Calculated properties

In the lab, unstrained HfSiO4 (amorphous) shows a band gap of 6.0 eV. We ran GW (G0W0 from PBE) on HfSiO₄ (hafnium(IV) silicate) (F-43m, no. 216) ((001) biaxial strain, ε = -2.25%) and found that its calculated band gap is 6.90 eV.
We ran PBE on HfMoCN (R3m) and found that its calculated band gap is 0.00 eV.
We ran LDA on Ge₃KP₃ (Pmc2₁, no. 26) (+2.4% (001) biaxial strain, out-of-plane dimension fixed) and found that its calculated band gap is 1.00 eV.
When NiPdSi₂ (Pmn2₁, no. 31) ((100) biaxial strain, ε = -3%) is calculated with LDA, the calculated band gap is 0.00 eV.
When GaP (P63mc) is measured, the band gap is 2.19 eV (nanostructure, film, 10 K, photoluminescence excitation). When 2H-gallium monophosphide (+1% uniaxial strain parallel to [1-100]) is calculated with TASK, the calculated band gap is 2.21 eV.
In experiments on unstrained ZrO2 (tetragonal, P42/nmc), the band gap is 5.8 eV. When ZrO2 (P42/nmc) (+1.2% biaxial strain in the (001) plane) is calculated with GW (G0W0 from LDA), the calculated band gap is 5.43 eV.
When HfSnO4 (Cmmm) (-1% uniaxial strain along [010]) is calculated with PBE0@PBE, the calculated band gap is 4.95 eV.
We ran PBEsol on CdF₈Sr₃ (Pm-3m, no. 221) (lattice fixed to that of Ca₃CdF₈) and found that its calculated band gap is 5.17 eV.
We ran WC on SrAlSnH (P3m1) and found that its calculated band gap is 0.58 eV.
We ran r2SCAN+rVV10 on MoW₆ (Fmmm, no. 69) (+0.75% uniaxial strain parallel to [010]) and found that its calculated band gap is 0.00 eV.
We ran HSE06@PBE on a sheet of Ga3Se2S and found that its calculated band gap is 2.78 eV.
When Li₂MnF₆ (lithium hexafluoromanganate(IV)) (Cmmm, no. 65) is calculated with r2SCAN, the calculated band gap is 1.46 eV.